First-principles data

Ca1 F2 (space group Fm$\bar{3}$m, no. 225) (uniaxial [111] strain of -0.75%) was studied in LDA, where its volume per atom equals 12.6 Å³/atom. Experiment gives unstrained Ca1 F2 (Fm-3m) a volume of 13.59 Å³/atom (298 K, diffraction).
Within rev-vdW-DF2, Al2 Ga1 In3 N6 (space group P3m1, no. 156) is found to have a volume per atom of 13.5 Å³/atom.